Calculated properties

formula & space group & case & measured & functional & remark & magnetic moment [μB per atom] \\
\hline
Fe4PtNi3 & C2/m & +2% biaxial strain in the (001) plane & - & GGA-PBEsol & - & 1.6 \\
IrMoSe4 & No. 10 & - & - & DFT-LDA & - & 0.2 \\
VNb & No. 221 & in the NbW lattice & - & GGA-PBE & doubtful & 0.3 \\
Fe3Co2Pd & P4/mmm & - & - & GGA-PBEsol & - & 2.0 \\
GdZnTl & P63/mmc & -0.8% biaxial strain in the (0001) plane & - & PBE+U & - & 2.5 \\
RuCrAs2 & No. 26 & - & - & GGA-PBEsol & - & 0.6 \\
SrMnOTe & Cmcm & - & - & r²SCAN & - & 1.0 \\
CuCl2 (copper(II) chloride) & No. 58 & (010) biaxial strain, ε = -2% & - & rev-vdW-DF2 & - & 0.3 \\
VMnO4 & No. 65 & +2% equibiaxial strain in (001), other strain components zero & - & GGA-PBE & - & 0.6 \\
NbTiO4 & No. 119 & - & - & r²SCAN & - & 0.1 \\
NiCoFe & No. 44 & - & Fe0.3333Co0.3333Ni0.3333 (alloy, Fm-3m): saturation moment per atom = 1.7 μB (5 K, SQUID magnetometry) & GGA-PBEsol & - & 1.6 \\
Co3Ir & No. 187 & - & - & r²SCAN & - & 0.0 \\
NiCo4Rh & No. 156 & +0.75% uniaxial deformation along [1-100] & - & BLYP & - & 1.3 \\
WV2MoO10 & P-4 & - & - & HSE & - & 0.1 \\
PtVTe4 & No. 10 & (001) biaxial strain, ε = -3% & - & DFT-LDA & - & 0.3 \\
Ni6FeOs & No. 12 & - & - & GGA-PBE & - & 0.6 \\